We ran WC on HgAgSI [Pmma] (ε_biax = +0.8% in the (001) plane) and found that its computed bandgap energy is 1.13 eV.
When Y₂CoWO₆ (yttrium cobalt tungsten oxide) [R-3] is calculated with r2SCAN-L, the net magnetization is 0.30 Bohr magnetons per atom.
When Sr₂MnWO₆ (strontium manganese tungsten oxide) [P2₁/c] (ε_biax = +2.4% in the (100) plane) is calculated with DFT (LDA) (remark: not the ground state), the largest on-site spin moment is 4.370 Bohr magnetons. When unstrained Sr2MnWO6 (P21/c) is measured, the ordered moment is 4.54 μB (for Mn, 2.4 K, neutron powder diffraction).
We ran rVV10 on C6H6S6 [P21/c] (at 6 GPa) and found that its electron effective mass m* is 1.33 m0.
When Zr4Te5S [C2/m] (-3% biaxial strain in the (010) plane) is calculated with DFT (r2SCAN) (remark: doubtful), the electronic density of states near the Fermi level (within about 0.2 eV) is 0.348 states/eV per atom.
When Ti₂Ca₂As₂OCl₂ [I4/mmm] (ε_biax = -0.75% in the (001) plane) is calculated with hybrid DFT (HSE06), the largest on-site spin moment is 0.768 Bohr magnetons.
We ran r2SCAN+rVV10 on MoPd₃Si₅ (molybdenum palladium silicide) [P3m1] and found that its formation energy is -0.07 eV/atom.
We ran vdW-DF-cx on RuBi4Br2 [I4/m] (+3% biaxial strain in the (110) plane, other dimensions held) (remark: doubtful) and found that its hole conductivity effective mass (directional harmonic mean) is 3.135 m0.
We ran r2SCAN+D3(BJ) on ScAlTe3 [Cmc21] and found that its hole conductivity effective mass (directional harmonic mean) is 0.338 m0.
We ran DFT (PBEsol) on Cs5AuO2Se [P4/mmm] (on the lattice of Cs5AuO2Te) (remark: doubtful) and found that its hole conductivity effective mass (directional harmonic mean) is 1.750 m0.
When Ti2NbAl [P4/mmm] (on the lattice of Ti2MoAl) is calculated with DFT (r2SCAN), the bulk modulus is 152 GPa.
When SiC [I-4] is calculated with hybrid DFT (HSE06), the electron effective mass m* is 0.28 m0. As measured, SiC (α, wurtzite, P63mc) has an electron mass of 0.6 m_e.
We ran DFT (r2SCAN) on Ta₄Ir₅P₅ (tantalum iridium phosphide) [I-4] and found that its electron effective mass m* is 0.37 m0.
We ran r2SCAN+D3(BJ) on NbW3SSe7 [Cm] and found that its electronic density of states near the Fermi level (within about 0.4 eV) is 0.251 states/eV per atom.
When YSi₂ (yttrium silicide) [Fm-3m] is calculated with DFT (LDA) (remark: doubtful: it includes the strain energy of another functional's geometry), the relative energy vs. the I41/amd polymorph is 782.9 meV/atom.
We ran DFT (LDA) on ZnCuSi₂O₆ [P3m1] and found that its electronic density of states near the Fermi level (within about 0.2 eV) is 0.175 states/eV per atom, its degree of spin polarisation around E_F is -87.92 % and its largest on-site spin moment is 0.610 Bohr magnetons.